At the r²SCAN+D3(BJ) level, Pt$_{2}$S$_{2}$SeTe (P1, No. 1) shows a lattice constant a of 3.734 Å, a lattice constant b of 6.256 Å, a lattice constant c of 6.273 Å, a density of 9.044 g/cm³, a mean distance to the nearest neighbour of 2.480 Å and a mean distance from Pt to its 6 nearest neighbours of 2.506 Å. At the r²SCAN+rVV10 level, PtTe (R$\bar{3}$m, No. 166) ([1$\bar{1}$00] axis strained uniaxially by +2.4%) shows a computed band gap of 0.00 eV. When unstrained PtTe (R-3m) is measured, the band gap is 0 eV (a metal, no gap).